- AuCuSn2 intermetallic in R3: DFT-PBEsol N(E) within ~0.4 eV of EF 0.339 states/eV per atom
- Cs2Ge2ICl2Br3 in P1: DFT-PBEsol (remark: doubtful: it includes the strain energy of another functional's geometry) mixing energy relative to Cs2Ge2Cl3Br3 and Cs2Ge2I3Br3 in the Cm structure 6.427 meV/atom
- WMo2 intermetallic in C2/m, point defect Pb_Mo (next to 4 Mo and 4 W), 1 in every 24 substituted: DFT-PBEsol energy of substitution 2.8 eV
- K (potassium), thin film exposing the (111) face, approx. thickness 12 Å, Na instead of the outermost K: DFT-PBE average nearest-neighbor distance 4.186 angstrom, z_max − z_min of the atomic positions 9.491 angstrom, dNN between a substituted site and the rest of the film 4.017 angstrom
- GeBi2Te4 in R-3m, isolated sheet, 2L: rev-vdW-DF2 ionization potential 5.0 eV
- platinum palladium silicide PtPdSi2 in Pmn2_1, (100)-oriented surface, 5.3 Å thick film: DFT-PBE N(E) within ~0.4 eV of EF 0.447 states/eV per atom
- Cd3SeS2 in Imm2: HSE06@PBE computed Eg^dir 1.688 eV
- strontium cobalt rhenium oxide Sr2CoReO6 in I4/m, point defect Y_Sr, doped with 10% yttrium: DFT-PBE total magnetization of the cell 9 μB, largest atomic spin magnetic moment 2.322 μB
- Bi2Sb2SeTe5 in Pm: PBE+D3(BJ) lattice parameter a 7.438 angstrom, unit-cell edge length b 4.294 angstrom, c-axis lattice parameter 10.23 angstrom, density 7.207 g/cm^3, average nearest-neighbor distance 2.969 angstrom, angle between the a and c axes of the conventional cell 103.7 degrees
- Ta2NbRu9 intermetallic in Cmmm: DFT (r2SCAN) lattice parameter a 5.480 angstrom, unit-cell edge length b 16.44 angstrom, c-axis lattice parameter 3.879 angstrom
- Fe2Co5 intermetallic in C2/m: DFT (LDA) (remark: doubtful: it includes the strain energy of another functional's geometry) E_form 0.1 eV/atom
- GaAlO3 in R-3, (0001) surface, 13.4 Å film: DFT-PBE computed Eg^dir 3.505 eV; vs measured: GaAlO3 (alloy, R-3c): band gap = 6.45 eV (film, XPS energy-loss onset)
- In2AsSb in Pmn21, (100) surface, 9.1 Å film: PBE+D3(BJ) ionization potential 4.7 eV
- CoFe intermetallic in Cmme, (110)-oriented surface, 9.1 Å thick film: DFT-PBEsol E_surf 2.8 J/m^2
- Li6GeMoO8 in P2: DFT-PBE E_form -2.0 eV/atom
- Sn2SSe3 in P-3m1, isolated sheet, 2L: PBE+D3(BJ) average nearest-neighbor distance 2.671 angstrom, z_max − z_min of the atomic positions 9.191 angstrom, mean layer spacing 5.976 angstrom